Task: estimate the GGA-PBEsol result for MgSiO3 (magnesium metasilicate) (space group C2/m) (remark: without LO-TO splitting).
Answer: maximum zone-center phonon frequency (no LO-TO splitting) 992 cm-1
Experimentally, MgSiO3 (R-3) has a highest zone-centre phonon of 802 cm⁻¹ (powder, 293 K, Raman spectroscopy).

Q: What does PET-MAD-S 1.6 (machine-learned potential) give for Al4P3Sb (space group Amm2)?
A: The volume is 23 Å³ per atom.

Q: What does revPBE+D3(BJ) give for a freestanding sheet of SnSSe (space group P3m1) (2L)?
A: The electron affinity is 5.0 eV.

Task: estimate the PBE+D3(BJ) result for AgGaBr4 (space group Cmcm).
Answer: volume 33 Å³ per atom

Task: estimate the GGA-PBE result for Ta_Zr in Pt3ZrSi4 (space group Pm) ((001) biaxial strain ε_∥ = -3% (ordered-cell indexing), 1 of 4 sublattice sites).
Answer: average DOS within approximately ±0.4 eV of the Fermi level 0.440 states/eV per atom

Q: What does vdW-DF2 give for a freestanding sheet of SnVS2Se2 (space group C2/m) (2L)?
A: The average DOS within approximately ±0.2 eV of the Fermi level is 0.506 states/eV per atom, the spin polarization ratio near the Fermi energy is 56.82 % and the largest atomic spin magnetic moment is 1.084 μ_B.

Task: estimate the PBE+D3 result for Cd2SnO4 (cadmium orthostannate) (space group Pbam).
Answer: volume 13 Å³ per atom
In experiments on it, the volume is 12.51 Å³/atom (diffraction).

Task: estimate the GGA-PBE result for SnLiNa2 (space group P63/mmc).
Answer: formation energy per atom -0.2 eV atom⁻¹

Task: estimate the GGA-PBEsol result for Zn_In in InScO3 (space group R3c) (site fraction 1/8).
Answer: total spin magnetic moment of the cell 0.998 μ_B and largest atomic spin magnetic moment 0.094 μ_B

Task: estimate the r²SCAN result for Cu3YTe3 (space group R-3).
Answer: calculated width of the largest electronic gap close to E_F 0.793 eV and calculated HOMO-LUMO gap 0.793 eV
When Cu3YTe3 (trigonal, P-3) is measured, the band gap is 0.72 eV (thermal gap from conductivity).

Task: estimate the GGA-PBE result for Bi_Se in a sheet of Sb2SeTe2 (+1.2% in-plane biaxial strain, 1 in 7 substituted) (remark: doubtful).
Answer: total spin magnetic moment of the cell 0.499 μ_B and largest atomic spin magnetic moment 0.070 μ_B

Q: What does vdW-DF-cx give for RbCs3Cl4 (space group Im-3m)?
A: The m_e* is 0.43 m0.

Task: estimate the GGA-PBEsol result for neutral Va_Si (site 9 of 11) in Ge3Si11 (space group R3m) (42-site supercell, μ_Si at the Si-rich limit).
Answer: E_f 2.6 eV

Task: estimate the GGA-PBE result for PtNi(11-20) (space group R-3m) (slab thickness = 6.8 Å).
Answer: electron work function 4.8 eV

Task: estimate the EAM (force field) result for fcc palladium.
Answer: volume 15 Å³ per atom
In the lab, it shows a volume of 14.75 Å³/atom (diffraction).

Q: What does HSE06@PBE give for the (110) surface of zinc-blende GaN (space group F-43m) (11.1 Å film)?
A: The calculated energy band gap is 2.8 eV.
In experiments on bulk GaN (sphalerite, F-43m), the band gap is 3.27 eV.

Task: estimate the MEAM (force field) result for FePd (iron palladium) (space group R-3m).
Answer: elastic constant C44 30.84 GPa, Poisson's ratio (Voigt–Reuss–Hill average) 0.372, polycrystalline P-wave velocity 4.862 km/s, S-wave velocity of the polycrystalline material 2.198 km/s and Θ_D (elastic) 308.5 K

Task: estimate the GGA-PBEsol result for Nb2TaN3 (space group R32) (remark: doubtful: it includes the strain energy of another functional's geometry).
Answer: enthalpy of mixing ΔH_mix from the P-6m2 end members TaN and NbN -2.614 meV per atom

Q: What does HSE give for Ge4Te3S (space group R3m) (remark: doubtful)?
A: The calculated energy band gap is 0.6 eV.

Task: estimate the r²SCAN result for NiCoHf3Si3 (space group Cmc21).
Answer: average DOS within approximately ±0.4 eV of the Fermi level 0.562 states/eV per atom and enthalpy of mixing ΔH_mix from the Cmcm end members Hf3Co2Si3 and Hf3Ni2Si3 3.120 meV per atom

Task: estimate the LDA result for Au_Ir in A15 IrMo3 (site fraction 1/8).
Answer: average DOS within approximately ±0.4 eV of the Fermi level 1.053 states/eV per atom

Q: What does PET-OMAD-S (machine-learned potential) give for Al3GaN4(010) (space group Cm) (slab thickness = 4.7 Å)?
A: The E_surf is 2.3 J m-2.

Q: What does r²SCAN give for Ti2ZrVO8 (space group C222) (remark: doubtful: it includes the strain energy of another functional's geometry)?
A: The formation energy per atom is -3.2 eV atom⁻¹.

Task: estimate the GGA-PBE result for a neutral Li interstitial in diamond cubic Si (space group Fd-3m) (32-atom cell).
Answer: largest displacement of a host atom 0.084 Å